DFT results

At the r2SCAN+rVV10 level, Ca35RuN12Te18 (space group P1) (remark: the magnetic order is undecided) shows a largest atom-resolved magnetic moment of 1.05 Bohr magnetons, a magnetization of 0.01 T and an energy of the lowest non-ferromagnetic order relative to the ferromagnetic state of 0.0 meV per magnetic atom.
At the the study of adsorption in HSE06 (starting from r2SCAN's structures) level, the (112) surface of ScIrAl5 (space group P4/mmm) shows a HSE06-calculated chlorine adsorption energy ΔE_Cl of -1.934 eV.
At the r2SCAN level, the (211) surface of AgCuZnSnTe4 (space group I-4) shows a surface energy σ of 0.35 J m-2.
At the a hydrogen-like model (on r2SCAN's band mass) level, interstitial H in Sm3NS3 (space group Pnma) (remark: a hydrogen-like estimate; 4f levels left out) shows a depth of the deepest CTL from the closest band edge (HSE06 hybrid functional) of 0.02 eV and an E_C − E_D of interstitial hydrogen (HSE06) of 0.02 eV.
According to r2SCAN, the (1 0 0) face of RuBe2Zn (space group P4/mmm) has a surface energy σ of 2.09 J m-2.
According to r2SCAN, the (110) surface of CaV3O6 (space group Immm) (remark: on (110), next to O and V) has an E_ads(dissociated H2, adjacent fragments, r2SCAN) of 0.73 eV.
According to r2SCAN+rVV10, PbCu2HgTeSe3 (space group Cm) has an elastic shear modulus of 16 GPa and a Young's modulus of 44 GPa.
According to r2SCAN+rVV10, LiIn2S3Br (space group Ima2) has a theoretical density of 4.27 g/cm³, an E_hull (compound itself excluded from the hull) of 15 meV atom⁻¹ and an atomization energy per atom of 3.54 eV per atom.
According to HSE06, MgMnB2O5 (space group P-1) has a theoretical energy band gap of 5.07 eV.
According to r2SCAN, the (013) surface of TaRhSi (space group Pnma) has a surface energy σ of 2.71 J m-2.
At the r2SCAN level, La3ZnN (space group Pnma) shows a magnetization M of 0.00 Bohr magnetons per atom.
According to r2SCAN+rVV10, Hf2Ru3Sb2 (space group R3m) has a magnetization M of 0.00 Bohr magnetons per atom.
According to r2SCAN, Ta4GaSi (space group I422) has a ΔH_f of -0.45 eV per atom.
At the r2SCAN level, AgZn3InS5 (space group C2221) (remark: no self-trapped carrier was found) shows a self-trapped hole (STH) binding energy of 0.00 eV.
At the r2SCAN+D4 level, the (0 0 1) face of Bi2TeSe6 (space group C2/m) shows a surface energy σ of 0.16 J m-2.
At the r2SCAN+rVV10 level, BiAlTeCl4 (space group I-4) shows a theoretical density of 3.93 g/cm³, an E_hull (compound itself excluded from the hull) of 9 meV atom⁻¹ and an atomization energy per atom of 3.34 eV per atom.
According to r2SCAN, the (0 0 1) face of PbMoO2 (space group C2/m) has an E_vac − E_F of 3.30 eV.
At the the study of a defect in HSE06 (with r2SCAN+rVV10's lattice and size correction) level, a missing As atom (v_As) in monoclinic As2Se3 (space group P21/c) shows a defect acceptor ionization energy E_A − E_V calculated with HSE06 of 0.92 eV, a distance of the deepest V_As transition level from the closest band edge in HSE06 of 0.92 eV and an E_C − E_D (HSE06) of 1.15 eV.
According to HSE06, Tb2SnTe (space group R-3m) has a mean atomic volume of 30.2 Å^3/atom.
According to r2SCAN+D4, AgBiO2 (space group P21/m) (remark: without LO-TO splitting) has a highest phonon wavenumber at q = 0 (without LO–TO splitting) of 578 cm^-1.
At the r2SCAN+rVV10 level, the (0001) face of MnZrI6 (space group P-31c) shows a surface energy σ of 0.11 J m-2.
As measured, VO2 (P21/c) has a formation enthalpy of -713.8 kJ/mol (298 K, Kubaschewski thermochemical tables). According to HSE06, VO2 (space group C2) has a ΔH_f of -2.60 eV per atom.
At the r2SCAN level, HgS2O7 (space group P-1) shows a bulk modulus of 16 GPa.
According to the study of a molecule's splitting in DFT (r2SCAN, on a path from the gas that only a learned potential relaxed), the (11-21) surface of TbMgGa (space group P-62m) (remark: on the TbGa side of (11−21)) has a r²SCAN barrier height E_b for dissociative chemisorption of gaseous H2 of 0 eV.
At the r2SCAN level, WMoSi4 (space group P4/mmm) shows a theoretical density of 8.11 g/cm³, an E_hull (compound itself excluded from the hull) of 0 meV atom⁻¹, an atomization energy per atom of 5.77 eV per atom and a density of states at the Fermi level of 0.07 per eV per atom.
According to HSE06, Ca3SnTe4 (space group P4/mmm) has a theoretical minimum direct band gap of 1.00 eV and a theoretical band gap including spin-orbit coupling of 0.87 eV.
At the r2SCAN level, In2TeSe2 (space group Cc) shows a theoretical density of 5.31 g/cm³, an E_hull (compound itself excluded from the hull) of 16 meV atom⁻¹ and an atomization energy per atom of 3.03 eV per atom.
At the r2SCAN+rVV10 level, Zr4GaC2 (space group P63/mmc) shows a magnetization M of 0.00 Bohr magnetons per atom.
According to r2SCAN (on a learned potential's structures, which DFT didn't relax again where its forces were small, with any size correction from that potential's own relaxations), KNaLaNbO5 (space group P4/nmm) (ion: Cu, by: interstitial, directions: 1) has a migration energy E_m of Cu_i along the easiest route of 0.357 eV.
At the r2SCAN+rVV10 level, Cd3ClF5 (space group P2/m) shows a ΔH_f of -2.29 eV per atom.
At the r2SCAN level, FeCo7 (space group P-6m2) shows an average surface energy of the equilibrium crystal shape of 2.29 J m-2, a particle flatness (Wulff model) of 1, a crystal elongation from the Wulff construction of 1.04, a sphericity of the Wulff shape of 0.96 and an E_f of a 5 nm nanoparticle of 0.241 eV per atom.
According to r2SCAN, the (1 1 -3) face of Pd6Ag3Ge (space group C2/m) (slab: large) has a hydrogen adsorption energy calculated with the r²SCAN functional of -0.55 eV, a sulfur adsorption energy calculated with the r²SCAN functional of -1.343 eV and an E_ads(H) − E_ads(S) (r2SCAN) of 0.79 eV.